DFT results

- Ca2CdSb [Amm2, No. 38], constrained to the Ca2GaSb lattice: DFT-PBE electronic DOS in a window of about ±0.2 eV centered on the Fermi energy 0.273 states/eV per atom, Fermi-surface average of vF 4.632 10⁵ m/s
- Ge7Ni7PdSi [Pm, No. 6], +1.6% isotropic strain within the (001) plane: SevenNet-l3i5 (machine-learned potential) total energy per atom referenced to zero strain 2.688 meV per atom, mean in-plane normal stress in the tension-positive convention 1.946 GPa
- 4H-Ge [P63/mmc]: GFN1-xTB (tight binding) atomic volume 24.4 A^3/atom [experiment: Ge (Fd-3m): volume 22.63 Å³/atom (298 K, diffraction)]
- Y2GaAl3N6 [Cm], on the lattice of In2GaAl3N6: DFT-PBE mean distance to the closest neighbouring atom 1.942 Å, mean Y-site bond distance (CN = 4) 2.199 Å
- SrTiO3 [P3m1]: MACE-MPA-0 (machine-learned potential) atomic volume 12.9 A^3/atom [experiment: SrTiO3 (Pm-3m): volume 11.91 Å³/atom (diffraction)]
- hcp Re: DFT-r2SCAN B0 390 GPa [experiment: bulk modulus 368 GPa]
- AsIn2Sb [P-4m2, No. 115], +1% isotropic strain within the (001) plane: DFT-PBEsol mean in-plane normal stress in the tension-positive convention 0.546 GPa
- BaSb2 [P2_1/m, No. 11]: DFT-PBE cell length a 5.236 Å, b-axis lattice constant 4.448 Å, c 9.487 Å, calculated density 5.838 g/cm³, mean distance to the closest neighbouring atom 3.143 Å, lattice angle β of the conventional cell 101.3 degrees
- BInNSb [P3m1, No. 156], +0.75% isotropic strain within the (11-20) plane: DFT-PBE D(EF) 0.180 states/eV per atom, total energy per atom referenced to zero strain 1.245 meV per atom, mean in-plane normal stress in the tension-positive convention 1.388 GPa
- MoS2Se2Sn [P3m1, No. 156]: PBE+D3(BJ) atomic volume 20.7 A^3/atom
- Zr2Nb3C2N3 [Cm], +3% uniaxial strain along [100]: DFT-PBEsol atomic volume 11.5 A^3/atom
- AgCuPdSb [F-43m], on the lattice of AgCuPdAl: DFT-r2SCAN electronic DOS in a window of about ±0.2 eV centered on the Fermi energy 0.220 states/eV per atom, Fermi-surface average of vF 10.71 10⁵ m/s
- AlN2Sc [R-3m, No. 166]: DFT-PBE atomic volume 10.0 A^3/atom
- B3N8Sc2Y3 [Pm, No. 6]: DFT-r2SCAN calculated energy gap 1.00 eV
- Ba2O6OsZr [Fm-3m, No. 225], under an applied pressure of 1.5 GPa: DFT-PBEsol cell length a 8.147 Å, calculated density 8.009 g/cm³, mean distance to the closest neighbouring atom 2.182 Å, mean Os-site bond distance (CN = 6) 1.997 Å
- SiC [Imm2]: DFT-PBE Voigt–Reuss–Hill shear modulus 131.2 GPa, modulus of elasticity (Hill average) 317.6 GPa, Poisson's ratio (Voigt–Reuss–Hill average) 0.211, longitudinal sound velocity vl (polycrystalline) 11.12 km s⁻¹, vt (polycrystal) 6.732 km s⁻¹ [experiment: SiC (phase not stated): shear modulus 169 GPa (296 K, listed among synthetic fibers), Young's modulus 400 GPa (fibre), Poisson's ratio 0.19 (298 K), longitudinal speed of sound 11800 m/s (ceramic, 1.8% porosity), transverse speed of sound 7485 m/s, or 7.485 km/s (ceramic)]